Simulation summary

LiO4V2 [Fd-3m] was studied in DFT-r2SCAN, where its magnetic moment equals 0.4 μB/atom.
Cd7In3Rb4Sb13 [R3m] was studied in r2SCAN+rVV10, where its K0 equals 40 GPa.
Within DFT-HSE06, BaMgS4Si [Ama2] is found to have a calculated Eg of 4.4 eV.
BaHf6N9Sr2 [P-31m] (wavelength: 633, thickness: 10) was studied in DFT-PBEsol, where its minimum principal-axis plasma energy ħω_p,min equals 4.50 eV, its principal plasma energy ratio ħω_p,mid/ħω_p,max equals 1, its optical transmission window width above the lowest-energy plasmon equals 0.00 eV, its reflectivity at 633 nm equals 7 %, its localized surface plasmon resonance quality factor −ε1/ε2 at 633 nm equals 0.00 and its L* equals 45.
I3Sb2Tl [C2/m] was studied in DFT-HSE06, where its calculated direct band gap equals 0.78 eV.
Within r2SCAN+DMFT at 600 K with a fixed double counting, paramagnetic, with an assumed rate for phonons, MnPd2Sb2Sc [P-4m2] (double counting: fixed, bands: r2scan, kelvin: 600) is found to have a ρ_DMFT(600 K) of 157 μΩ cm and a DMFT Seebeck coefficient at 600 K of 10 μV K⁻¹.
Hg3FeS4 [Pmm2] was studied in DFT-r2SCAN, where its maximum atomic magnetic moment μ_max equals 3.27 μB, its saturation magnetisation μ_0M_s equals 0.00 T and its min(E_non-FM) − EFM equals -99 meV per magnetic atom.
DySb2Sc [R-3m] was studied in DFT-r2SCAN, where its electron-phonon resistivity at 300 K equals 19 μΩ cm.
Within DFT-r2SCAN, weberite-type O7TaY3 [C2221] is found to have a degree of cancellation of the positive thermal expansivity contribution by negative-γ phonon modes at T = 300 K (r2SCAN meta-GGA) of 28 % and a mean linear thermal expansion coefficient at 300 K within the full quasi-harmonic approximation (r2SCAN) of 4.2 ×10⁻⁶ K⁻¹.
F2N3Ru [P-1] was studied in DD-r2SCANH with spin-orbit coupling, where its lowest direct band-to-band transition energy minus band gap in DD-r2SCANH equals 0.03 eV.
Within DFT-r2SCAN, Ti3ZnN [Pm-3m] is found to have a heat of formation of -1.0 eV/atom.
hafnium digermanide (HfGe2) [Fddd] was studied in DFT-r2SCAN, where its phonon-limited resistivity at 300 K along the most conductive direction (r2SCAN) equals 13.04 μΩ cm, its resistivity anisotropy ρ_max/ρ_min (r2SCAN) equals 1.19, its phonon-limited resistivity at 77 K from the Ziman formula (r2SCAN) equals 2.33 μΩ cm, its temperature coefficient of resistivity (TCR) due to electron-phonon scattering at 300 K, calculated with r2SCAN equals 0.358 % per K, its electron momentum relaxation time at 300 K (Drude model) equals 9.6 fs and its plasma energy ħω_p (r2SCAN) equals 5.98 eV.
In the lab, LiNb3O8 (P21/c) shows a volume of 11.39 Å³/atom (diffraction). Within r2SCANh, lithium triniobate (LiNb3O8) [P21/c] is found to have an atomic volume of 11 Å^3/atom.
Within DFT-r2SCAN, the B4PrRe4 (100) surface [P42/n] is found to have a work function of 4.7 eV.
As2CaO6 [P-31m] was studied in DD-r2SCANH with spin-orbit coupling, where its lowest direct band-to-band transition energy minus band gap in DD-r2SCANH equals 0.29 eV.
Mg3NiO4 [Pm-3m] was studied in r2SCAN+U, where its atomic volume equals 9 Å^3/atom.
Within MPB, on r2SCAN with the gap of HSE06, rutile-type zirconia is found to have a smallest distance between the centers of two waveguides for 450 nm light of 695 nm.
Within DFT-r2SCAN, the (110) surface of CaTm5MgS8 [Immm] is found to have a surface energy σ of 0.7 J m⁻².
Within linear response in r2SCAN, V3N [C2221] (spin-orbit: if heavy) is found to have a total EPC strength of 0.47.
Cd2In4MnPb2 [Cmmm] was studied in DFT-r2SCAN, where its atomic volume equals 26 Å^3/atom.
Within r2SCAN, from the elastic constants, chalcopyrite magnesium silicon arsenide is found to have a polycrystalline P-wave velocity VP of 5.50 km/s, a shear-wave speed in the polycrystal of 3.00 km/s and a ΘD (elastic) of 345 K.
Within DFT-r2SCAN, the S2SiZn2 (120) surface [Pmn21] (remark: perhaps lowered by a distortion) is found to have a surface energy σ of 0.9 J m⁻².
Within DFT-r2SCAN, AgBa3Bi4O12 [Im-3] is found to have an atomic volume of 16 Å^3/atom.
AgScTe2 [P-421m] was studied in strained cells' levels (r2SCAN, without spin-orbit coupling), where its deformation potential constant E1 for electrons equals 0.9 eV.